Calculated properties

PET-OMAD-S (machine-learned potential) predicts that HfZrW$_2$Mo$_2$ (Imm2) (remark: without LO-TO splitting) has a top optical phonon of 307 cm-1.
PET-OMat-S (machine-learned potential) predicts that Hf$_2$ZrCN$_2$ (P$\bar{3}$m1) (remark: without LO-TO splitting) has a top optical phonon of 601 cm-1.
MACE-MPA-0 (machine-learned potential) predicts that SiO$_2$ (P6$_3$22) (at a pressure of 4 GPa) (remark: without LO-TO splitting) has a top optical phonon of 1263 cm-1. Experiment gives SiO2 (rutile (stishovite), P42/mnm) at ambient pressure a highest zone-centre phonon of 967 cm⁻¹ (Raman scattering).
DFT-PBEsol gives BaTi$_2$SnO$_6$ (P4/mmm) (remark: without LO-TO splitting) a top optical phonon of 741 cm-1.
EAM (force field) gives L12 AuCu$_3$ (Pm$\bar{3}$m) (using the PdCu$_3$ cell parameters) (remark: without LO-TO splitting) a top optical phonon of 242 cm-1.
GFN1-xTB (tight binding) predicts that Co$_2$NiSi$_6$ (P$\bar{3}$m1) (biaxially strained by -3.6% in the (0001) plane) (remark: without LO-TO splitting) has a top optical phonon of 388 cm-1.
Tersoff (force field) gives zinc-blende SiGe (F-43m) (+1.6% biaxial strain in the (110) plane, other dimensions held) (remark: without LO-TO splitting) a top optical phonon of 433 cm-1. When Si0.5Ge0.5 (diamond-type random alloy, Fd-3m) is measured, the highest zone-centre phonon is 490 cm⁻¹ (film, 300 K, Raman scattering).
DFT (r2SCAN) gives Hg2SSe (P3m1) (+2% uniaxial strain along [0001], other dimensions held) (remark: without LO-TO splitting) a top optical phonon of 231 cm-1.
DFT-PBE predicts that rock-salt LiCl (Fm$\bar{3}$m) (+2% uniaxial deformation along [111]) (remark: without LO-TO splitting) has a top optical phonon of 170 cm-1. In experiments on LiCl (Fm-3m), the highest zone-centre phonon is 201 cm⁻¹ (film, far-infrared transmission).
PET-MAD-S 1.6 (machine-learned potential) gives PbAlGeH (P3m1) (remark: doubtful: it relaxed to a cell whose proportions differ from the given one's by over 8%; without LO-TO splitting) a top optical phonon of 1453 cm-1.
SevenNet-0 (machine-learned potential) gives SnSiO$_4$ (P6$_3$) (remark: without LO-TO splitting) a top optical phonon of 1107 cm-1.
DFT-PBE gives ThCr2Si2-type LaCo$_2$Si$_2$ (I4/mmm) (remark: without LO-TO splitting) a top optical phonon of 370 cm-1.